DFT results

Mg$_{3}$CaO$_{8}$ (R-3) by PBE → average electron effective mass 1.66 mₑ
KScTi2O6 (Amm2) by PBE → cell volume per atom 12.3 Å3/atom
Sb2CoFeO6 (R3) by PBE (remark: doubtful) → average electron effective mass 3.19 mₑ
Fe$_{2}$Ta (Fd-3m) by r2SCAN (remark: doubtful) → ΔH$_{f}$ -0.07 eV atom⁻¹; vs experiment: Fe2Ta (P63/mmc): formation enthalpy -13.8 kcal/mol, or -0.199 eV/atom (298 K)
H$_{2}$MnFeO$_{4}$ (Pmc2$_{1}$), 2 GPa by SCAN → D(E) averaged from about 0.4 eV below to about 0.4 eV above E$_{F}$ 0.206 states/eV per atom, DOS spin polarization near E$_{F}$ -100 %, maximum spin magnetic moment on a single atom 3.990 Bohr magnetons
NbZrSr$_{2}$O$_{6}$ (P4/mmm), 8 GPa by PBE → relative volume variation -4.401 %
elemental rubidium (Im-3m), ε = +3% along [001], all other strain components zero by WC → D(E) averaged from about 0.2 eV below to about 0.2 eV above E$_{F}$ 0.892 states/eV per atom, Fermi-surface average of v$_{F}$ 7.344 10⁵ m/s
FeCo (Pm-3m) by PBEsol → unit-cell parameter a 2.797 Å, crystal density 8.708 g/cc, mean nearest-neighbour distance 2.423 Å; vs experiment: a = 2.855 Å (CsCl type (B2)), density 8.23 g/cm³ (wairauite, calculated from X-ray cell)
CdCs$_{2}$Se$_{2}$O$_{6}$ (R-3m), +1.5% (10-10) biaxial strain by PET-OMat-S (machine-learned potential) → cell volume per atom 20.1 Å3/atom; vs experiment: unstrained CdCs2Se2O6 (R-3m): volume 18.52 Å³/atom (298 K, diffraction)
β-quartz silicon(IV) oxide, -1.6% (0001) biaxial strain by PBEsol → ε$_{⊥}$ (normal to the (0001) plane) 1.892 %
In$_{2}$Al$_{3}$YN$_{6}$ (P3m1) by HSE06 → theoretical smallest direct gap 2.783 eV
AlIn$_{2}$AsSb$_{2}$ (Imm2), +2.4% (100) biaxial strain by revTPSS → theoretical band gap E$_{g}$ 0.00 eV
Ta4C3Si (P63/mmc) by PET-MAD-S 1.6 (machine-learned potential) → shear modulus (VRH average) 110.6 GPa, modulus of elasticity (Hill average) 283.8 GPa, C$_{11}$ 309.9 GPa, C$_{12}$ 135.9 GPa, C$_{13}$ 183.0 GPa, C$_{33}$ 354.3 GPa
Pd$_{3}$Pt$_{2}$Fe$_{3}$ (P-4m2) by r2SCAN → D(E) averaged from about 0.2 eV below to about 0.2 eV above E$_{F}$ 0.700 states/eV per atom, DOS spin polarization near E$_{F}$ -55.63 %, maximum spin magnetic moment on a single atom 3.337 Bohr magnetons
NbZr$_{2}$TiSi$_{4}$ (Pmmm), +2.4% (001) biaxial strain by WC → theoretical band gap E$_{g}$ 0.00 eV
AlZrCSi (R3m) by PET-OMat-S (machine-learned potential) → ΔH$_{f}$ -0.25 eV atom⁻¹